DFT results

| formula | space group | system | theory | remark | result | measured |
|---|---|---|---|---|---|---|
| PtPd2In | P4/mmm | - | r²SCAN-L | - | volume 16 Å³ per atom | - |
| CaLa2InN | P4/mmm | - | LDA | - | density of states within about 0.4 eV of the Fermi level 0.552 states/eV per atom | - |
| GaRhRuHf | F-43m | (001)-plane biaxial strain: +4.5% | PET-OMat-S (machine-learned potential) | - | lowest optical phonon at the zone centre (negative if imaginary) 134.9 cm⁻¹ | - |
| Zn3Ti4 | P6/mmm | - | r2SCAN | doubtful | resistivity from phonons at 300 K (in the basal plane) 61.08 μΩ cm; resistivity from phonons at 300 K (along c) 70.09 μΩ cm; electron-phonon coupling constant λ 0.926; electrons' mean free path at 300 K 1.724 nm | - |
| SrCs2F4 | I4/mmm | - | PBEsol+D3(BJ) | - | volume 22 Å³ per atom | - |
| PbCs2F2At2 | I4/mmm | external pressure of 1.5 GPa | r2SCAN | - | lattice constant a 5.022 Å; lattice constant c 18.46 Å; density 6.641 g/cm³; mean distance to the nearest neighbour 2.935 Å; mean distance from the F site to its 2 nearest neighbours 2.511 Å | - |
| TiIr2 | Cmmm | - | rSCAN | - | density of states within about 0.2 eV of the Fermi level 0.562 states/eV per atom | - |
| hafnium monosilicide | P63/mmc | - | HSE06 | doubtful: it includes the strain energy of another functional's geometry | energy relative to the Pnma structure 707.0 meV/atom | - |
| NbHf3N4 | P-6m2 | - | PBEsol | - | formation energy -1.7 eV per atom | - |
| RuMoCr2 | R-3m | - | PBEsol | - | formation energy 0.2 eV per atom | - |
| Ag2CS3 | P21/m | - | optB88-vdW | - | volume 21 Å³ per atom | - |
| Sn2ZrS5Se | P3m1 | - | HSE06+D3(BJ) | - | volume 22 Å³ per atom | - |
| β-Si3N4 | P63/m | - | LDA | - | theoretical band gap 4.2 eV | Si3N4 (amorphous): band gap = 5.0 eV (stoichiometric) |
| AlZn3 | P-6m2 | - | MACE-MPA-0 (machine-learned potential) | doubtful: the cell is unstable against strain in DFT | elastic constant C44 7.61 GPa; Poisson's ratio (Hill average) 0.406; longitudinal speed of sound in a polycrystal 3.805 km/s; transverse speed of sound in a polycrystal 1.516 km/s; elastic Debye temperature 204.2 K | - |
| In4AuCu | P4/mmm | - | r²SCAN+rVV10 | - | formation energy -0.2 eV per atom | - |
| MgHgPb2As3P | P1 | on the lattice of MgHgSn2As3P | PET-OMAD-S+D3(BJ) (machine-learned potential) | without LO-TO splitting | highest zone-center phonon frequency 381 cm⁻¹ | - |
| Al4Si4AsP3 | Cm | - | r2SCAN | - | volume 21 Å³ per atom | - |
| NaHgSbS4 | I-4 | - | HSE06 | - | formation energy -0.4 eV per atom | - |
| Ir6WTa | P-6m2 | - | rMS-RPBEl | - | formation energy -0.5 eV per atom | - |
| BiKSe2 | R3m | external pressure of 3 GPa | MACE-MPA-0+D3(BJ) (machine-learned potential) | - | volume 28 Å³ per atom | BiKSe2 (R-3m) at ambient pressure: volume = 30.22 Å³/atom (298 K, diffraction) |
| Sn2CuNi3 | P6/mmm | - | r2SCAN | - | density 8.319 g/cm³; mean distance to the nearest neighbour 2.558 Å; lattice constant a 5.097 Å; lattice constant c 4.233 Å; mean distance from the Cu site to its 6 nearest neighbours 2.548 Å | - |
| NbW2S4Te2 | Cm | at 4.5 GPa | LDA | - | volume 18 Å³ per atom | - |
| W4SeTe7 | Cm | +0.8% uniaxial strain along [001] | r²SCAN+rVV10 | - | energy relative to the unstrained cell 0.681 meV/atom; uniaxial stress, positive in tension 1.079 GPa | - |
| PdCu2 | C2/m | -1.2% uniaxial strain along [100] | r2SCAN | - | volume 13 Å³ per atom | - |
| gamma'-molybdenum monocarbide | - | external pressure of 4 GPa | PET-OMat-S (machine-learned potential) | - | volume 10 Å³ per atom | - |
| AlSbSiS | P3m1 | - | HSE06+D3(BJ) | - | theoretical band gap 1.2 eV | - |
| HgZn2Te3 | Imm2 | - | optB88-vdW | doubtful: the gap is so narrow that the bands may be inverted | mean electron effective mass 0.02 electron masses | - |
| K2Ag2ThS4 | C2/m | - | PBEsol | - | static dielectric constant 12 | - |
| NbTiGe | I4/mmm | - | r2SCAN | - | volume 17 Å³ per atom | - |
| Zn2AuAgZr2 | P-6m2 | - | PBEsol | - | lowest optical phonon at the zone centre (negative if imaginary) 84.97 cm⁻¹ | - |
| SnCdSe2 | P4/mmm | - | PBEsol+D3(BJ) | - | density of states within about 0.2 eV of the Fermi level 0.201 states/eV per atom | - |
| Mg2AsN3 | Cmc21 | - | PBEsol | - | volume 12 Å³ per atom | - |